Computed values

rhombohedral Bi (R-3m), +1.5% shear strain between [1-100] and [0001] by LDA (remark: doubtful: the k-mesh, or the interpolation on it, may be too coarse) → electronic density of states near the Fermi level (within about 0.2 eV) 0.062 states/eV per atom
BaCaTi2O6 (P4/mmm), +0.5% biaxial strain in the (001) plane by PET-MAD-S 1.6+D3(BJ) (machine-learned potential) → volume 12.0 Å³ per atom
orthorhombic Fe2 Mn2 Ni3 Pt1 (Amm2, no. 38), uniaxially strained by -0.5% along [100] by PBEsol → volume 11.8 Å³ per atom
rhombohedral C2 N5 Ti6 V1 (R3m, no. 160), under biaxial strain of +1.5% in the (0001) plane by PET-OMat-S (machine-learned potential) → volume 9.8 Å³ per atom
alpha-GaPO4 (P3121) by PET-OMAD-S (machine-learned potential) → volume 13.0 Å³ per atom; vs measured: volume 12.74 Å³/atom (293 K, diffraction)
gamma-CuI by r2SCAN+D3(BJ) → E_f -0.35 eV/atom; vs measured: formation enthalpy -67.8 kJ/mol (298.15 K)
rhombohedral Ba1 O6 Sc2 Zr1 (R32, no. 155) by PBEsol → hole effective mass (harmonic mean over directions) 0.954 m_0
rocksalt LaS by MACE-MPA-0 (machine-learned potential) → Hill-averaged shear modulus G_H 39.33 GPa, E_VRH 101.6 GPa, second-order elastic constant C11 187.7 GPa, second-order elastic constant C12 28.07 GPa, second-order elastic constant C44 23.44 GPa, ν (Hill average) 0.292
trigonal Hg3 S1 Te2 (P3m1, no. 156) by PBEsol → K_0 44 GPa
trigonal ordered Sc0.25Ga0.25Al0.5N (P3m1, no. 156), under biaxial strain of +1.5% in the (0001) plane by GW (G0W0@PBEsol) → calculated VBM–CBM gap 4.28 eV
TiWO5 (Amm2), -3% biaxial strain in the (100) plane by PET-OMat-S (machine-learned potential) → volume 12.7 Å³ per atom
GeSi4C4Sn (P3m1) by PBEsol (remark: doubtful: it includes the strain energy of another functional's geometry) → E_f 0.28 eV/atom
monoclinic ordered Sn0.5Ge0.5S0.5Te0.5 (Cm, no. 8), uniaxially strained by -2% along [010] by PBE → strain energy 1.824 meV atom⁻¹, uniaxial stress (tension positive) -1.034 GPa
CuAu-I ordered In0.5Ga0.5As by PET-MAD-S 1.6 (machine-learned potential) → lowest zone-centre optic mode frequency (negative when imaginary) 66.45 cm⁻¹
4H-Au by PW91 (remark: doubtful: the k-mesh, or the interpolation on it, may be too coarse) → electronic density of states near the Fermi level (within about 0.2 eV) 0.293 states/eV per atom
monoclinic Ge1 Hf1 O6 Si1 (P2, no. 3) by HSE06@PBE → calculated VBM–CBM gap 6.29 eV